Task: estimate the GGA-PBEsol result for Ga2PdSc3 (P4/mmm) (remark: without LO-TO splitting).
Answer: ω_max(Γ) 255 1/cm

Task: estimate the rVV10 result for PbClI (P3m1) (remark: without LO-TO splitting).
Answer: ω_max(Γ) 149 1/cm

Task: estimate the GGA-PBEsol result for LiSi2P3 (Imm2) (remark: without LO-TO splitting).
Answer: ω_max(Γ) 519 1/cm

Q: What does r²SCAN give for ordered Ba0.5Ca0.5WO4 (I-4m2) (at the lattice parameters of BaSrW2O8) (remark: without LO-TO splitting)?
A: The ω_max(Γ) is 965 1/cm.

Task: estimate the r²SCAN result for Pb3Si11 (I-4m2) (remark: without LO-TO splitting).
Answer: ω_max(Γ) 469 1/cm

In the lab, BeTe (F-43m) shows a highest zone-centre phonon of 461 cm⁻¹ (film, Raman scattering).
Task: estimate the MACE-MPA-0+D3(BJ) (machine-learned potential) result for beryllium telluride (BeTe) (F-43m) (remark: without LO-TO splitting).
Answer: ω_max(Γ) 482 1/cm

Q: What does GGA-PBEsol give for Rb2TeS2 (Cmc21) (+1% biaxial strain in the (001) plane) (remark: without LO-TO splitting)?
A: The ω_max(Γ) is 316 1/cm.

Q: What does r²SCAN give for Zn5MgS6 (Pmm2) (remark: without LO-TO splitting)?
A: The ω_max(Γ) is 376 1/cm.